Simulation summary

formula, symmetry, case, experimental value, method, remark, result
Nb-Ni compound Nb5Ni2, I4/mmm, in the Nb5Pd2 lattice, -, PBEsol, -, bulk modulus B 144 GPa
Zr-Co-Ga compound Zr3Co2Ga3, P-62m, -, -, vdW-DF-C09, -, "near-Fermi-level density of states (DOS, window half-width ≈ 0.2 eV) 0.574 states/eV per atom"
Cr-Co compound CrCo7, P4/mmm, under biaxial strain of -1.5% in the (001) plane, -, r2SCAN, -, net spin moment 1.85 μB per atom
Co-Pt-Cu compound Co3Pt2Cu, C2/m, under biaxial strain of -1.5% in the (001) plane, -, PBEsol, -, net spin moment 0.95 μB per atom
NbReS4 (niobium rhenium sulfide), R3m, -, -, v2-sregTM, -, "near-Fermi-level density of states (DOS, window half-width ≈ 0.2 eV) 0.645 states/eV per atom"
AgCuSb2S4, Pmn21, -, -, PBEsol, -, harmonic mean of the directional hole effective masses 1.814 m_e
C4H9NO2Te, P-1, -, -, r²SCANh, -, theoretical smallest direct gap 3.897 eV
Mo3Cr2, P4/mmm, -1.2% uniaxial strain along [001], -, PET-OMat-S (machine-learned potential), -, V/N 14.1 Å3/atom
Al4In2N3Sb3, Cm, -, -, LDA, -, theoretical band gap 0.00 eV
CrRu2Rh6, C2/m, "+2.4% biaxial strain in the (001) plane, other dimensions held", -, r2SCAN, -, "near-Fermi-level density of states (DOS, window half-width ≈ 0.2 eV) 1.138 states/eV per atom; average in-plane stress (tensile positive) 14.14 GPa"
Pt3CuGe6, R-3m, -, -, TPSS, -, "near-Fermi-level density of states (DOS, window half-width ≈ 0.2 eV) 0.337 states/eV per atom"
C11H6ClO3P, P-1, at 4.5 GPa, "C11H6ClO3P (P-1) at ambient pressure: volume = 11.48 Å³/atom (143 K, diffraction)", rVV10, -, V/N 9.3 Å3/atom
CoAu6In2, C2/m, -, -, BLYP, -, theoretical band gap 0.00 eV
H4Hg2N2BrCl, Pmm2, under biaxial strain of +2.4% in the (001) plane, -, r2SCAN, doubtful, harmonic mean of the directional hole effective masses 0.897 m_e
NaCaSbCl6, P312, -, -, PET-OMat-S (machine-learned potential), -, bulk modulus B 16 GPa
W5Te8 (tungsten telluride), C2/m, -0.75% [001] uniaxial strain, -, optB88-vdW, -, "near-Fermi-level density of states (DOS, window half-width ≈ 0.4 eV) 0.574 states/eV per atom"